DFT results

At the HSE06 hybrid DFT level, intermetallic Au$_3$Mg (space group I4/mmm, tetragonal) (+2% uniaxial strain along [001]) shows a volume of 17.4 Å³/atom. In the lab, unstrained Au3Mg (Cmcm) shows a volume of 16.92 Å³/atom (diffraction).
At the optB88-vdW level, tantalum molybdenum oxide (Ta$_2$MoO$_8$) (space group Cmm2, orthorhombic) (at 5 GPa) shows a volume of 13.6 Å³/atom.
According to SOGGA, InB$_3$NP$_3$ (space group Pm, monoclinic) has a volume of 12.9 Å³/atom.
According to DFT (PBEsol), ordered In$_{1.25}$Al$_{0.75}$NAs (space group R3m, rhombohedral) has a volume of 19.3 Å³/atom.
At the r2SCAN meta-GGA level, calcium selenide (CaSe) (space group P6$_3$/mmc, hexagonal) shows a volume of 26.6 Å³/atom.
At the mBEEF level, magnesium indium boride (MgInB$_4$) (space group P6/mmm, hexagonal) shows a volume of 10.2 Å³/atom.
At the r2SCAN meta-GGA level, intermetallic WAu$_5$ (space group P$\bar{6}$2m, hexagonal) (+1.2% biaxial strain in the (0001) plane) shows a volume of 17.3 Å³/atom.
According to DFT-LDA, intermetallic W$_6$NiGa (space group Pm$\bar{3}$, cubic) has a volume of 14.5 Å³/atom.
At the DFT (PBEsol) level, intermetallic Ca$_2$NiCu$_3$Ga$_4$ (space group P$\bar{4}$m2, tetragonal) shows a volume of 16.8 Å³/atom.
At the DFT (PBEsol) level, fluorite-type MgF$_2$ (space group Fm$\bar{3}$m, cubic) shows a volume of 10.0 Å³/atom. Experiment gives MgF2 (P42/mnm) a volume of 10.87 Å³/atom (diffraction).
At the r2SCAN-L level, zirconium niobium carbide (ZrNbC) (space group P$\bar{3}$m1, trigonal) (at 10 GPa) shows a volume of 14.8 Å³/atom.
According to WC, intermetallic Ag$_2$CuAl (space group P4/mmm, tetragonal) has a volume of 14.9 Å³/atom.
At the r2SCAN meta-GGA level, YRuPO (space group P4/nmm, tetragonal) shows a volume of 15.6 Å³/atom.
At the HISS level, Y3Lu3Al2N (space group Fmm2) shows a volume of 23.7 Å³/atom.
According to DFT (PBEsol), TiAl3-type Pd$_3$In (space group I4/mmm, tetragonal) has a volume of 15.6 Å³/atom.
According to HSE06 hybrid DFT, intermetallic SrPtCuGa$_2$ (space group P4/nmm, tetragonal) (+1.5% biaxial strain in the (001) plane) has a volume of 19.8 Å³/atom.
At the r2SCAN meta-GGA level, ZrPdAuIn (space group F-43m) (+1% biaxial strain in the (111) plane) shows a volume of 18.8 Å³/atom.
At the PET-OMat-S+D3(BJ) (machine-learned potential) level, GeSe2 (space group Fdd2) (-2.4% biaxial strain in the (100) plane) shows a volume of 28.0 Å³/atom.
At the PET-OMat-S (machine-learned potential) level, NbCrMo$_2$C$_2$N$_2$ (space group P$\bar{3}$m1, trigonal) (+1.5% uniaxial strain along [11-20]) shows a volume of 10.1 Å³/atom.
At the DFT (PBEsol) level, HT-TiPtGe (space group Pnma, orthorhombic) (-2.25% biaxial strain in the (001) plane) shows a volume of 14.9 Å³/atom.
According to DFT (PBEsol), Ta11NbCr4 (space group Pm-3m) has a volume of 16.0 Å³/atom.
According to rVV10, C12H10Cl2HgN2O4 (space group P-1) (at 2 GPa) has a volume of 10.1 Å³/atom. Experiment gives C12H10Cl2HgN2O4 (P-1) at ambient pressure a volume of 11.63 Å³/atom (298 K, diffraction).
At the r2SCAN meta-GGA level, Zn2SSe (space group Cm) shows a volume of 21.1 Å³/atom.
At the optPBE-vdW level, In2Ga2NSb3 (space group R-3m) shows a volume of 22.9 Å³/atom.